Calculated properties

Compound, Space group, Case, Method, Result, experiment
Mn2O3, Ia-3, -, MN15-L, calculated electronic band gap 0.0 eV, "Mn2O3 (Ia-3): band gap 1.4 eV (film, optical absorptance)"
orthorhombic Hf2W2N3 (hafnium tungsten nitride), "Imm2, #44", biaxially strained by -1% in the (010) plane, r2SCAN, electronic DOS in a window of about ±0.2 eV centered on the Fermi energy 0.472 states/eV per atom; energy difference ΔE with respect to the unstrained lattice 5.384 meV atom⁻¹; ⟨σ∥⟩ (tension positive) -7.150 GPa, -
beta-Li3TaO4, -, +1% strain applied along the [001] axis, HSE06, V/N 9 A^3/atom, unstrained Li3TaO4 (C2/c): volume 9.39 Å³/atom (diffraction)
D022 VAl3, -, -, r2SCAN, V/N 14 A^3/atom, -